crystal & space group & system & measured & method & remark & highest zone-center phonon [cm⁻¹] \\
\hline
HfVW$_{2}$ & No. 216 & - & - & DFT (PBEsol) & without LO-TO splitting & 234 \\
HfAuCuZn & F-43m & - & - & optB86b-vdW & without LO-TO splitting & 151 \\
L12 Ni$_{3}$In & - & +2% uniaxial deformation along [110] & - & r2SCAN meta-GGA & without LO-TO splitting & 255 \\
PdAlTe$_{4}$ & No. 12 & -2.4% (001) biaxial strain, out-of-plane dimension fixed & - & r2SCAN meta-GGA & without LO-TO splitting & 294 \\
Ta$_{2}$RuAlN$_{2}$ & No. 129 & - & - & DFT (PBEsol) & without LO-TO splitting & 625 \\
rhombohedral LaGaO3 & R-3c & - & - & DFT (PBEsol) & without LO-TO splitting & 700 \\
B2 PdAl & - & - & - & MACE-MPA-0 (machine-learned potential) & without LO-TO splitting & 210 \\
LiNbO3-type magnesium metasilicate & - & - & MgSiO3 (R-3): highest zone-centre phonon 802 cm⁻¹ (powder, 293 K, Raman spectroscopy) & N12 & without LO-TO splitting & 849 \\
Pb6S5Te & C2/m & - & - & DFT (PBEsol) & without LO-TO splitting & 211 \\
BaCaNi & P21/m & -1% uniaxial strain along [100] & - & SevenNet-0 (machine-learned potential) & doubtful: it relaxed to a cell whose proportions differ from the given one's by over 8%; without LO-TO splitting & 180 \\
Au$_{2}$HgSiSSe$_{3}$ & No. 8 & - & - & HSE06 hybrid DFT & without LO-TO splitting & 506 \\
LaHfGe & No. 129 & - & - & DFT (PBEsol) & without LO-TO splitting & 174 \\
Pb2CaBiBr2Cl & P4/mmm & - & - & PET-OMAD-S (machine-learned potential) & without LO-TO splitting & 197 \\
Sc$_{2}$HfAu$_{2}$ & No. 164 & - & - & PET-MAD-S 1.6 (machine-learned potential) & without LO-TO splitting & 226 \\
Al$_{2}$SiTe & No. 122 & - & - & PET-OMAD-S (machine-learned potential) & without LO-TO splitting & 469 \\
δ-GaSe & P63mc & - & GaSe (P-6m2): highest zone-centre phonon 306 cm⁻¹ (Raman) & CHGNet 0.3.0+D3(BJ) (machine-learned potential) & without LO-TO splitting & 209 \\
Zn$_{4}$Ag$_{4}$Ge & No. 139 & - & - & DFT (PBEsol) & without LO-TO splitting & 169 \\
Y$_{2}$HfTi$_{3}$Ir$_{4}$ & No. 21 & +0.8% uniaxial deformation along [100] & - & DFT (PBEsol) & without LO-TO splitting & 322 \\
CaCuPtSi2 & I-4m2 & - & - & r2SCAN meta-GGA & without LO-TO splitting & 401 \\
Mg$_{3}$ZnSTe$_{3}$ & No. 160 & - & - & PET-OMAD-S (machine-learned potential) & without LO-TO splitting & 298 \\
CaAuAs & P-6m2 & +3% uniaxial strain along [1-100] & - & PET-MAD-S 1.6 (machine-learned potential) & without LO-TO splitting & 157 \\
SrCaCdGa & No. 216 & - & - & SevenNet-0 (machine-learned potential) & without LO-TO splitting & 125 \\
L12 Fe3Ga & Pm-3m & +4.5% shear strain between [001] and [110] & - & DFT (PBEsol) & without LO-TO splitting & 309 \\
Zr2Ti2Ru & R-3m & - & - & MACE-MPA-0 (machine-learned potential) & without LO-TO splitting & 189 \\